Computed values

1. MnZrTe₄ [P2/m]: r2SCAN+rVV10 saturation magnetization 0.22 T, P(EF) 66 %
2. Sc₁₂IrIn₃ [P4/mmm]: r2SCAN saturation magnetization 0.12 T, P(EF) 39 %
3. Rb₃U₃VS₈ [R3̄m]: r2SCAN+rVV10 saturation magnetization 0.28 T, P(EF) 100 %
4. Ca6PtP2 [P-62m]: r2SCAN+rVV10 saturation magnetization 0.034 T, P(EF) -58 %
5. La₂Fe₁₇C₂ [C2/m]: r2SCAN saturation magnetization 1.71 T, P(EF) -11 %
6. Cr₂BeB₂ [P4/mbm]: r2SCAN saturation magnetization 0.57 T, P(EF) -97 %
7. V6Cr5Mn [Immm]: r2SCAN saturation magnetization 0.26 T, P(EF) -68 %
8. Fe₃Pt [Cmcm]: r2SCAN saturation magnetization 2.06 T, P(EF) -57 % [expt.: Fe0.75Pt0.25 (Pm-3m): saturation moment per atom = 2.15 μB]
9. Ag2MnPdCl6 [R3]: r2SCAN+U saturation magnetization 0.16 T
10. RbCuGaF₆ [C2]: r2SCAN+U saturation magnetization 0.080 T
11. Rb2InNpBr6 [P21/c]: r2SCAN+rVV10 saturation magnetization 0.12 T
12. BaCa2F7 [C2/m]: r2SCAN saturation magnetization 0.082 T
13. Mn₆O₅F₇ [C2]: r2SCAN+U saturation magnetization 1.43 T, P(EF) 100 %
14. K₃In₃RuO₈ [R3̄m]: r2SCAN saturation magnetization 0.10 T
15. Pb₂ZnNpS₅ [Cmc2₁]: r2SCAN saturation magnetization 0.16 T
16. La₅Ag₂Zn [I4/mcm]: r2SCAN saturation magnetization 0.028 T, P(EF) 8 %
17. SrV(PO₄)₂ [P1̄]: r2SCAN+U saturation magnetization 0.072 T
18. Cs₃Ce₃SnS₈ [R3̄m]: r2SCAN+rVV10 saturation magnetization 0.059 T, P(EF) 89 %
19. C14 TaCo₂: r2SCAN saturation magnetization 0.96 T, P(EF) 10 %
20. EuBi₂S₄ [Pnma]: r2SCAN saturation magnetization 0.47 T
21. Sc₃Fe₈Zn [R3m]: r2SCAN saturation magnetization 1.10 T, P(EF) -44 %
22. Sc₅GaSb₃ [Pnma]: r2SCAN saturation magnetization 0.047 T, P(EF) 45 %
23. Fe₆RhPd [Cmmm]: r2SCAN saturation magnetization 2.16 T, P(EF) -57 %
24. Ti₆Rh₇Al₁₆ [Fm3̄m]: r2SCAN saturation magnetization 0.019 T, P(EF) -8 %